First-principles data

HSE gives orthorhombic Y2AgSn (space group Amm2) a transverse acoustic velocity v_T in polycrystalline form of 2.467 km/s and a θ_D^el of 272.9 K.
r²SCAN gives tetragonal SrScNiAs2 (space group I-4m2) (remark: without LO-TO splitting) a top zone-centre optical mode of 309 cm^-1.
GGA-PBEsol gives SrIn2O4 (space group Cmcm) a highest zone-center phonon frequency of the computed cell of 605.9 cm^-1.
HSE gives rhombohedral lead selenide (PbSe) (space group R3m) a volume per atom of 34.7 Å³/atom. When PbSe (Fm-3m) is measured, the volume is 28.71 Å³/atom (diffraction).